First-principles data

Task: estimate the r²SCAN result for Co3Pt2Cu3 (P4mm).
Answer: magnetic moment per atom 0.8 μB/atom

Q: What does GGA-PBE give for LaFe2SbO6 (R32) (on the lattice of LaSc2SbO6)?
A: The magnetic moment per atom is 0.9 μB/atom.

Task: estimate the GGA-PBE result for CdCo3O4 (Pm-3m) (remark: not the ground state).
Answer: magnetic moment per atom 1.1 μB/atom

Task: estimate the GGA-PBEsol result for CrTi3ZrN5 (I4mm) (-0.8% biaxial strain in the (001) plane).
Answer: magnetic moment per atom 0.2 μB/atom

Q: What does RPBE give for MnFe3Co4 (Cm)?
A: The magnetic moment per atom is 2.2 μB/atom.

Q: What does rSCAN give for tetrataenite (FeNi) (+1% biaxial strain in the (001) plane)?
A: The magnetic moment per atom is 1.8 μB/atom.
Experimentally, unstrained Fe0.5Ni0.5 (alloy, Fm-3m) has a saturation moment per atom of 1.65 μB (magnetisation).

Task: estimate the r²SCAN result for CoRh2 (Fm-3m).
Answer: magnetic moment per atom 1.4 μB/atom

Task: estimate the GGA-PBE result for PdFeZn2 (P4/mmm).
Answer: magnetic moment per atom 0.6 μB/atom

Q: What does GGA-PBEsol give for Fe2PtNi5 (Pmmm)?
A: The magnetic moment per atom is 1.2 μB/atom.

Task: estimate the PBE+U result for Na3Gd3GaAs4 (P63mc).
Answer: magnetic moment per atom 2.1 μB/atom

Q: What does r²SCAN give for Ba3Ni2WO9 (P63/mmc)?
A: The magnetic moment per atom is 0.1 μB/atom.

Task: estimate the r²SCAN result for Mn3SnC (R-3m).
Answer: magnetic moment per atom 0.0 μB/atom
Experimentally, Mn3SnC (cubic antiperovskite, Pm-3m) has a saturation moment per atom of 0.234 μB (powder, 5 K, SQUID magnetization).

Task: estimate the AM05 result for cubic Heusler Mn3Ge (Fm-3m) (remark: doubtful).
Answer: magnetic moment per atom 0.3 μB/atom
As measured, Mn3Ge (D0_22, I4/mmm) has a saturation moment per atom of 0.23 μB (298 K, composition Mn3.4Ge).

Q: What does PBE+D3(BJ) give for WVO4 (P-6m2)?
A: The magnetic moment per atom is 0.1 μB/atom.

Q: What does LDA give for perovskite-type GdRh3B (-1.2% uniaxial strain along [001])?
A: The magnetic moment per atom is 1.4 μB/atom.
When unstrained GdRh3B (cubic perovskite, Pm-3m) is measured, the saturation moment per atom is 1.374 μB (ceramic, 2 K, isothermal magnetisation).

Q: What does GGA-PBE give for Bi2RuFeO6 (R3) (+1% biaxial strain in the (0001) plane)?
A: The magnetic moment per atom is 0.6 μB/atom.